{"formula": "TiW4", "sg": "P-1", "xc": "r2SCAN meta-GGA", "density of states N(E) averaged over approximately E_F ± 0.4 eV [states/eV per atom]": 0.603}
{"formula": "bismuth sulfide iodide", "sg": "C2/m", "xc": "HSE06+D3(BJ)", "calculated E_g [eV]": 2.1, "measured": "BiSI (Pnma): optical gap = 1.56 eV (light polarised E parallel to c)"}
{"formula": "SnInSr", "sg": "P63mc", "xc": "TASK", "calculated E_g [eV]": 0.0}
{"formula": "IrGdSi3", "sg": "I4mm", "xc": "DFT (PBEsol)", "magnetic moment [μ_B/atom]": 1.4}
{"formula": "InZnY2", "sg": "Fm-3m", "case": "+1.5% biaxial strain in the (110) plane", "xc": "DFT-LDA", "remark": "without LO-TO splitting", "highest Γ-point phonon frequency [cm⁻¹]": 161}
{"formula": "DyCa2S3", "sg": "P-3m1", "xc": "r2SCAN meta-GGA", "volume per atom [Å3/atom]": 23}
{"formula": "TiNbTa2N4", "sg": "Pmm2", "case": "on the lattice of Ta2NbVN4", "xc": "r2SCAN meta-GGA", "density of states N(E) averaged over approximately E_F ± 0.2 eV [states/eV per atom]": 0.436}
{"formula": "Ag2AuHf", "sg": "I4/mmm", "xc": "HSE06 hybrid DFT", "density of states N(E) averaged over approximately E_F ± 0.2 eV [states/eV per atom]": 0.427, "mean Fermi velocity ⟨v_F⟩ [10⁵ m/s]": 5.637}
{"formula": "LuFrTe2", "sg": "P63/mmc", "xc": "rVV10", "volume per atom [Å3/atom]": 40}
{"formula": "NaClF2", "sg": "C2/m", "xc": "DFT (PBEsol)", "calculated E_g [eV]": 2.5}
{"formula": "ScGaAlN3", "sg": "I4mm", "case": "+4.5% biaxial strain in the (110) plane", "xc": "PBE0", "calculated E_g [eV]": 2.8}
{"formula": "Si", "sg": "Ia-3", "case": "-0.5% biaxial strain in the (111) plane", "xc": "LAK", "volume per atom [Å3/atom]": 19, "measured": "unstrained Si (Ia-3): volume = 18.26 Å³/atom (diffraction)"}
{"formula": "Hg7S5SeTe", "sg": "R3m", "xc": "HSE06 hybrid DFT", "calculated E_g [eV]": 0.0}
{"formula": "ZrSc2S4", "sg": "Cmmm", "xc": "DFT (PBEsol)", "Debye temperature Θ_D from the average sound velocity [K]": 463.5}
{"formula": "CuAuK2S2", "sg": "C2/m", "xc": "HSE06 hybrid DFT", "calculated E_g [eV]": 2.3}
{"formula": "ZnRb4Sb2", "sg": "R-3m", "xc": "r2SCAN meta-GGA", "remark": "doubtful", "directional harmonic mean hole mass ⟨1/m_h*⟩⁻¹ [m_0]": 1.984}
{"formula": "ordered Rb0.8Na0.2H", "sg": "R-3m", "xc": "BLYP", "remark": "doubtful", "directional harmonic mean hole mass ⟨1/m_h*⟩⁻¹ [m_0]": 1.807}
{"formula": "RuMoV2", "sg": "Fm-3m", "xc": "r2SCAN meta-GGA", "remark": "doubtful", "mean Fermi velocity ⟨v_F⟩ [10⁵ m/s]": 2.795}
{"formula": "K3Na2AgTe3", "sg": "Amm2", "xc": "HSE06 hybrid DFT", "directional harmonic mean hole mass ⟨1/m_h*⟩⁻¹ [m_0]": 0.549}
{"formula": "chalcopyrite cadmium tin diarsenide", "case": "-1.5% biaxial strain in the (100) plane, other dimensions held", "xc": "HSE06 hybrid DFT", "calculated direct band gap [eV]": 0.404, "strain-induced change in total energy [meV atom⁻¹]": 5.937, "avg. in-plane stress (+ = tension) [GPa]": -2.147, "measured": "unstrained CdSnAs2 (I-42d): band gap = 0.26 eV"}
{"formula": "Be2Si2Bi3Sb", "sg": "C2", "xc": "PET-OMAD-S (machine-learned potential)", "E_f [eV/atom]": 0.3}
{"formula": "ZnPbS2", "sg": "R-3m", "xc": "PET-OMat-S (machine-learned potential)", "remark": "without LO-TO splitting", "highest Γ-point phonon frequency [cm⁻¹]": 254}
{"formula": "HgSnCs2Cl6", "sg": "R-3", "xc": "TASK", "calculated direct band gap [eV]": 1.822}
{"formula": "CdBe4S2Se3", "sg": "Imm2", "case": "+3% uniaxial strain along [010], other dimensions held", "xc": "PET-OMat-S (machine-learned potential)", "strain-induced change in total energy [meV atom⁻¹]": 6.435, "axial stress under uniaxial loading (tensile positive) [GPa]": 3.661}